First-principles data

[SCAN] tetragonal Y5Ag (P4/mmm) (remark: doubtful: it includes the strain energy of another functional's geometry): formation energy per atom = -0.1 eV/atom
[HSE] cubic TiAgCuSn (F-43m) (remark: doubtful: it includes the strain energy of another functional's geometry): formation energy per atom = 0.1 eV/atom
[r²SCAN] half-Heusler ScRhTe: formation energy per atom = -1.2 eV/atom
[HSE] orthorhombic MoHfTaC3 (Imm2): formation energy per atom = -0.6 eV/atom
[AM05] tetragonal LuPO4 (lutetium phosphate) (P4/nbm) (remark: doubtful: it includes the strain energy of another functional's geometry): formation energy per atom = -3.0 eV/atom; vs experiment: LuPO4 (I41/amd): formation enthalpy -1956 kJ/mol (powder, 298.15 K, oxide-melt solution calorimetry)
[PET-OMat-S+D3(BJ) (machine-learned potential)] triclinic AgGaGeSeS3 (P1): formation energy per atom = -0.5 eV/atom
[HSE] trigonal InMnVBr6 (P312): formation energy per atom = -1.2 eV/atom
[PET-MAD-S 1.6 (machine-learned potential)] monoclinic FrInS2 (C2/c): formation energy per atom = -1.1 eV/atom